{"formula": "MgZrCuAg", "sg": "No. 216", "xc": "r2SCAN", "E_form [eV/atom]": -0.1}
{"formula": "BaSrZn2SiAl", "sg": "No. 156", "xc": "PET-MAD-S 1.6 (machine-learned potential)", "E_form [eV/atom]": -0.3}
{"formula": "Li3NbS3Te", "sg": "No. 160", "case": "ε_biax = +1% in the (0001) plane", "xc": "r2SCAN", "strain perpendicular to the (0001) plane [%]": -1.084}
{"formula": "BiSbO3", "sg": "Pna21", "xc": "MACE-MPA-0 (machine-learned potential)", "isotropic aggregate VS [km s⁻¹]": 1.638, "Debye temperature (elastic) [K]": 198.3}
{"formula": "CaMgSe2", "sg": "No. 166", "xc": "PBEsol+D3(BJ)", "E_form [eV/atom]": -1.7}
{"formula": "CaCuPtSi2", "sg": "No. 119", "xc": "MACE-MPA-0 (machine-learned potential)", "elastic constant C44 [GPa]": 54.68, "Poisson's ratio from the Hill-averaged bulk and shear moduli": 0.316, "longitudinal wave speed cL in a polycrystal [km s⁻¹]": 4.797, "isotropic aggregate VS [km s⁻¹]": 2.490, "Debye temperature (elastic) [K]": 322.6}
{"formula": "CuPt-ordered In0.5Al0.5P", "case": "P = 3 GPa", "xc": "PET-OMat-S (machine-learned potential)", "volume per atom [A^3/atom]": 23}
{"formula": "TiTaV2Ge2", "sg": "No. 99", "xc": "LDA", "DOS within ~0.2 eV of EF [states/eV per atom]": 0.443}
{"formula": "NaHS", "sg": "I4mm", "xc": "r2SCAN", "density ρ [g/cm3]": 1.665, "mean nearest-neighbor separation [angstrom]": 1.732, "cell length a [angstrom]": 4.034, "length of lattice vector c [angstrom]": 6.868, "average of the 10 shortest interatomic distances from the Na site [angstrom]": 2.905, "expt.": "NaHS (rhombohedral, R-3m): density = 1.79 g/cm³"}
{"formula": "TaTiSi2P2", "sg": "No. 99", "xc": "PBEsol", "electron-phonon resistivity at 300 K [μΩ cm]": 21}
{"formula": "La2P", "sg": "No. 58", "xc": "HSE12s", "DOS within ~0.2 eV of EF [states/eV per atom]": 1.093, "G_VRH [GPa]": 19.96, "VRH-averaged elastic modulus E [GPa]": 51.32, "Poisson's ratio from the Hill-averaged bulk and shear moduli": 0.285, "longitudinal wave speed cL in a polycrystal [km s⁻¹]": 3.617, "isotropic aggregate VS [km s⁻¹]": 1.982}
{"formula": "CaGa2O4", "sg": "Cmcm", "case": "on the lattice of CaIn2O4", "xc": "r2SCAN", "remark": "without LO-TO splitting", "highest phonon wavenumber at q = 0 (without LO–TO splitting) [cm⁻¹]": 526}
{"formula": "ordered Ba0.5Sr0.5ZnSn", "sg": "No. 164", "xc": "HSE12", "volume per atom [A^3/atom]": 30}
{"formula": "NaAlSe2", "sg": "No. 140", "xc": "GW (G0W0 from HSE06)", "calculated smallest direct gap [eV]": 4.282}
{"formula": "Al3BNP3", "sg": "Cm", "xc": "optB88-vdW", "volume per atom [A^3/atom]": 16}
{"formula": "tetradymite-type Bi2Te2Se", "sg": "R-3m", "case": "+3% uniaxial strain along [1-100]", "xc": "GFN1-xTB (tight binding)", "lowest q = 0 optical phonon frequency ν_opt (minus sign if imaginary) [cm⁻¹]": 33.98}
{"formula": "ThCr2Si2-type SrCo2Si2", "xc": "r2SCAN", "DOS within ~0.2 eV of EF [states/eV per atom]": 0.339}
{"formula": "LaOs2Al2B", "sg": "P4/mmm", "xc": "r2SCAN", "E_form [eV/atom]": -0.6}
{"formula": "MoCdInF6", "sg": "No. 149", "xc": "MS-PBEl", "net spin moment [μB/atom]": 0.3}
{"formula": "Co2AlGe2", "sg": "No. 164", "case": "ε_biax = +1% in the (0001) plane", "xc": "HSE06", "volume per atom [A^3/atom]": 13}
{"formula": "C40 CrSi2", "case": "uniaxial [11-20] strain of +3%", "xc": "MACE-MPA-0 (machine-learned potential)", "remark": "without LO-TO splitting", "highest phonon wavenumber at q = 0 (without LO–TO splitting) [cm⁻¹]": 417, "expt.": "unstrained CrSi2 (P6422): highest zone-centre phonon = 456 cm⁻¹ (single crystal, 295 K, circularly polarised Raman)"}
{"formula": "ordered Hf0.5Zr0.25Ti0.25N", "sg": "No. 156", "xc": "r2SCAN", "phonon-limited basal-plane resistivity at room temperature [μΩ cm]": 40.13, "300 K lattice-scattering resistivity along c [μΩ cm]": 12.83, "λep": 0.460, "electron mean free path λ (300 K) [nm]": 6.620}
{"formula": "NbMo", "sg": "No. 65", "xc": "r²SCAN+D3(BJ)", "DOS within ~0.2 eV of EF [states/eV per atom]": 0.590, "avg. Fermi velocity vF [10⁵ m/s]": 7.918, "direction-averaged ωp [eV]": 8.322, "product of resistivity and electron mean free path, averaged over directions [10⁻¹⁶ Ω m²]": 6.431}
{"formula": "MgThBr6", "sg": "No. 12", "xc": "r²SCAN+D3(BJ)", "density ρ [g/cm3]": 4.676, "mean nearest-neighbor separation [angstrom]": 2.697, "cell length a [angstrom]": 6.831, "unit-cell edge length b [angstrom]": 11.79, "length of lattice vector c [angstrom]": 6.825, "conventional unit-cell parameter β [degrees]": 108.0}